Task: estimate the r2SCAN+rVV10 result for CuMo$_{2}$PtS$_{6}$ in R-3m, #166.
Answer: volume 17.3 Å³ per atom

Q: What does r²SCAN give for MoN$_{4}$Sc$_{4}$ in P4/nmm, #129?
A: The volume is 11.9 Å³ per atom.

Q: What does r²SCAN give for Y3AlN4 in Pmc21?
A: The volume is 13.7 Å³ per atom.

Q: What does r²SCAN give for BaSc$_{2}$Se$_{4}$ in P2/m, #10?
A: The volume is 29.1 Å³ per atom.

Q: What does r²SCAN give for GaN$_{6}$Ta$_{3}$ in Cm, #8?
A: The volume is 13.9 Å³ per atom.

Q: What does r²SCAN give for O$_{3}$ScSi in P2$_{1}$/c, #14?
A: The volume is 11.8 Å³ per atom.

In experiments on K2NiAs2 (Cmcm), the volume is 26.32 Å³/atom (diffraction).
Task: estimate the r²SCAN result for K2NiAs2 in Cmcm.
Answer: volume 26.3 Å³ per atom

Q: What does r²SCAN give for Ga$_{6}$Mn$_{2}$P in Pmm2, #25?
A: The volume is 16.9 Å³ per atom.

Task: estimate the r²SCAN result for CaN$_{3}$NbSn in Cc, #9.
Answer: volume 16.9 Å³ per atom

Q: What does r²SCAN give for La$_{3}$Ru$_{7}$ in P321, #150?
A: The volume is 20.0 Å³ per atom.

Q: What does r²SCAN give for HfMo$_{3}$TiZr in P-6m2, #187?
A: The volume is 18.1 Å³ per atom.

Q: What does r2SCAN+rVV10 give for BiCdNa in F-43m, #216?
A: The volume is 28.3 Å³ per atom.